compound	symmetry	system	method	remark	result	measured
beta-VTeO4	-	-	HSE06, on the structure from r²SCAN+U, of the electrons alone, at long wavelengths	-	birefringence 0.135; refractive index (RI) 2.058	-
Y3AlO6	Cmc21	-	Boltzmann equation in r²SCAN	-	wave-like tunneling fraction of the lattice thermal conductivity at 300 K from the Boltzmann transport equation with r2SCAN 8.00 %; mean relative spectral width of the phonon modes at 300 K from Boltzmann transport theory at the r²SCAN level 1.80 %	-
Mg2ZnSe2S	Cmc21	-	DD-RSH-CAM with spin-orbit coupling	-	calculated electronic band gap 4.32 eV	-
ordered Mg0.75Cd0.25O	Pmn21	-	strained cells' levels (r²SCAN, without spin-orbit coupling)	-	deformation potential Ξ of the conduction band 1.7 eV	-
Tb3OsB7	Cmcm	-	r²SCAN	-	mass density 9.46 g/cm^3; formation energy with respect to competing phases -10 meV per atom; density of states at the Fermi level 0.14 per eV per atom	-
Sc3Cu4Si4	Immm	(121) surface	GGA-PBEsol	-	WF 4.33 eV	-
Li2PdF6	P42/mnm	-	r²SCAN0	-	ΔEf -2.34 eV/atom	-
RbBi2	Fd-3m	-	r²SCAN+rVV10	-	mass density 7.67 g/cm^3; formation energy with respect to competing phases -54 meV per atom; cohesion energy 2.35 eV/atom; density of states at the Fermi level 0.40 per eV per atom	-
Y3CBi	Cmmm	-	the bands' velocities (r²SCAN, with PBEsol's spin-orbit correction)	-	plasma frequency ωp (r²SCAN, with any spin-orbit correction) 2.69 eV	-
PbCuAsO4	P-1	-	r²SCAN+U+rVV10	-	BTE-calculated LTC along the a axis at 300 K using r2SCAN+U 2.07 W/m·K; b-axis lattice thermal conductivity κl at T = 300 K from Boltzmann transport theory at the r²SCAN+U level 1.72 W/m·K; r²SCAN+U Boltzmann transport lattice thermal conductivity κ_lat along [001] at 300 K 1.88 W/m·K; four-phonon contribution to the total scattering rate of heat-carrying phonons at 300 K (BTE, r2SCAN+U) 12.2 %; phonon mean free path at 50% cumulative lattice thermal conductivity at 300 K (BTE, r2SCAN+U) 21.4 nm; directionally averaged isotopically pure lattice thermal conductivity κ_lat at 300 K from the Boltzmann transport equation with r²SCAN+U 1.84 W/m·K	-
RuSi2	Cmce	-	Boltzmann equation in r²SCAN	-	wave-like tunneling fraction of the lattice thermal conductivity at 300 K from the Boltzmann transport equation with r2SCAN 2.38 %; κL anisotropy (max/min) at 300 K from the r²SCAN phonon BTE 1.14; lattice thermal conductivity along the least conductive direction at 300 K (BTE, r2SCAN) 18.79 W/m·K; mean relative spectral width of the phonon modes at 300 K from Boltzmann transport theory at the r²SCAN level 0.38 %; average lattice thermal conductivity at 300 K from the Boltzmann transport equation with r2SCAN 19.93 W/m·K	-
HfSbTe	Immm	-	HSE	without scattering by electrons; metallic, and in good metals electrons carry most of the heat; the lattice part leaves out scattering by electrons, so may be too high	κph(300 K) along a from HSE06 Boltzmann transport calculations 14.10 W/m·K; bb component of the lattice thermal conductivity tensor at 300 K (BTE with HSE06 force constants) 9.85 W/m·K; c-axis lattice thermal conductivity at 300 K from the Boltzmann transport equation with HSE06 8.68 W/m·K; average isotopically pure lattice thermal conductivity at 300 K (BTE, HSE06) 11.35 W/m·K; κL along the highest-κL direction (BTE, HSE06, 300 K) 14.10 W/m·K	-
AgInS2	Pna21	-	DD-RSH-CAM with spin-orbit coupling	-	calculated electronic band gap 2.10 eV	band gap 1.98 eV (300 K, polarized electroreflectance)
LuAlO3 perovskite	-	-	DD-r²SCANH with spin-orbit coupling	-	calculated electronic band gap 9.15 eV	-
NaAuGe	Pnma	spin-orbit: if heavy	the bands' velocities (r²SCAN, with PBEsol's spin-orbit correction)	-	ħω_p (r²SCAN) 3.97 eV	-
Ni9O10	P-1	-	Meep, on r²SCAN with the gap of HSE06	-	wire-grid extinction ratio (ER) at λ = 365 nm 9.9 dB; wire-grid transmission for the passed polarisation at 365 nm 81 %	-